| Compound | Space group | Case | Theory | Remark | Result | measured |
|---|---|---|---|---|---|---|
| monoclinic Ti2PtNiSi4 | No. 6 | - | r²SCAN | doubtful: it includes the strain energy of another functional's geometry | ΔHf -0.5 eV per atom | - |
| tetragonal ScInN2 | No. 123 | [110] axis strained by +1%, remaining dimensions unchanged | PET-MAD-S 1.6 (machine-learned potential) | - | softest optical mode frequency at q = 0 (negative if unstable) 162.8 cm-1 | - |
| tetragonal KLiSe | No. 129 | [100] axis strained uniaxially by +0.8% | r2SCAN+D3(BJ) | - | softest optical mode frequency at q = 0 (negative if unstable) 93.84 cm-1; direction-averaged optical dielectric constant 3.724; directionally averaged long-wavelength refractive index 1.930 | - |
| wurtzite ZnS | No. 186 | [0001] axis strained uniaxially by +1% | PET-OMAD-S (machine-learned potential) | - | volume 19 Å³ per atom | unstrained ZnS (P63mc): volume 19.81 Å³/atom (diffraction) |
| rhombohedral Pb4Sb2S5Te2 | No. 166 | [1-100] axis strained uniaxially by -1.6% | rev-vdW-DF2 | doubtful: the gap is so narrow that the bands may be inverted | conduction-band effective mass 0.09 m₀ | - |
| modderite (CoAs) | - | biaxial ε∥ = -1.5%, (001) plane | PW91 | - | magnetic moment 0.1 Bohr magnetons per atom | - |
| trigonal TaWMo2N4 | No. 156 | [0001] axis strained uniaxially by -0.5% | PET-OMat-S (machine-learned potential) | - | volume 10 Å³ per atom | - |
| bct Sn | No. 139 | - | PET-OMAD-S (machine-learned potential) | - | volume 26 Å³ per atom | volume 29.51 Å³/atom (diffraction) |
| tetragonal CaPbHf2O6 | No. 123 | keeping the SrPbHf2O6 lattice | GGA-PBEsol | doubtful | conduction-band effective mass 0.46 m₀ | - |
| monoclinic Mg3ZnO4 | No. 12 | - | GGA-PBE | - | cell parameter a 10.01 Å; cell parameter along the b axis 3.022 Å; cell length c 5.228 Å; density 4.314 g cm⁻³; mean nearest-neighbour distance 2.126 Å; conventional unit cell angle β 100.1 ° | - |
| tetragonal NbTaCr2N2 | No. 99 | - | GGA-PBE | doubtful | ΔHf -0.8 eV per atom | - |
| tetragonal La2CoSiO6 | No. 123 | - | MACE-MPA-0 (machine-learned potential) | - | compression modulus 162 GPa | - |
| hexagonal Sc2AlBi3 | No. 187 | - | PET-OMat-S (machine-learned potential) | doubtful: it relaxed to a cell whose proportions differ from the given one's by over 8% | ΔHf -0.2 eV per atom | - |
| monoclinic WNbCN | No. 6 | - | r²SCAN | - | ΔHf -0.4 eV per atom | - |
| VGe3 | Pm-3n | +1.5% uniaxial strain along [111] | GGA-PBEsol | - | magnetic moment 0.4 Bohr magnetons per atom | - |
| HfCrN | Cmmm | +3.38% shear strain between [100] and [001] | GGA-PBEsol | - | magnetic moment 0.3 Bohr magnetons per atom | - |
| TiMo2NbO8 | C2/m | - | GGA-PBE | not the ground state | ΔHf -2.3 eV per atom | - |
| orthorhombic SrCo2O3 | No. 65 | ferromagnetic | GGA-PBE | - | magnetic moment 0.6 Bohr magnetons per atom | - |
| trigonal Se | No. 154 | pressure: 4.5 GPa | HSE | - | calculated energy gap 0.6 eV | Se (trigonal) at ambient pressure: band gap 1.8 eV (300 K, direct) |
| trigonal Ru2CoNi | No. 156 | - | AM05 | - | calculated energy gap 0.0 eV | - |
| orthorhombic ZrC2O6 | No. 21 | pressure: 1.5 GPa | GGA-PBEsol | - | volume 12 Å³ per atom | - |
| paraelectric LiNbO3 | - | - | GGA-PBE | doubtful: it includes the strain energy of another functional's geometry | ΔHf -2.6 eV per atom | LiNbO3 (R3c): formation enthalpy -1338 kJ/mol |
| cubic ZrAl3 | No. 221 | keeping the RhAl3 lattice | GGA-PBE | - | softest optical mode frequency at q = 0 (negative if unstable) 268.9 cm-1 | - |
| InGa2N3 | P3m1 | +3% biaxial strain in the (0001) plane, other dimensions held | GGA-PBEsol | - | calculated direct band gap 0.274 eV | - |
| rhombohedral K4ZnPAs | No. 160 | - | GGA-PBE | - | conduction-band effective mass 0.25 m₀ | - |
| orthorhombic Co6GeSi5 | No. 25 | [001] axis strained by -2.25%, remaining dimensions unchanged | GGA-PBEsol | - | magnetic moment 0.2 Bohr magnetons per atom | - |
| tetragonal RbMnSb | No. 129 | - | PBE+U | - | largest atomic spin magnetic moment 4.507 Bohr magnetons | ordered moment 4.22 μB (for Mn, at 9.9 K, by neutron diffraction) |
| orthorhombic Zr2IrRuNi2Si4 | No. 21 | - | GGA-PBEsol | doubtful: it includes the strain energy of another functional's geometry | ΔHf -0.9 eV per atom | - |
| orthorhombic CrMoN2 | No. 25 | - | GGA-PBEsol | - | density 8.194 g cm⁻³; mean nearest-neighbour distance 2.076 Å; cell parameter a 2.707 Å; cell parameter along the b axis 2.767 Å; cell length c 4.761 Å; average Cr-site bond length (6 nearest neighbors) 2.065 Å | - |
| orthorhombic HfZrTi2N4 | No. 47 | biaxial ε∥ = +2.4%, (100) plane | SevenNet-l3i5 (machine-learned potential) | - | volume 11 Å³ per atom | - |
| CrW2CN2 | Amm2 | -1% uniaxial strain along [100] | GGA-PBEsol | - | cell parameter a 2.734 Å; cell parameter along the b axis 2.834 Å; cell length c 14.60 Å; density 13.49 g cm⁻³; mean nearest-neighbour distance 2.116 Å; shortest C–X distance (X in the first shell) 2.152 Å | - |
| layered Li2MnO3 | No. 12 | [010] axis strained uniaxially by -1.6% | CHGNet 0.3.0 (machine-learned potential) | - | volume 9 Å³ per atom | unstrained Li2MnO3 (C2/m): volume 8.24 Å³/atom (diffraction) |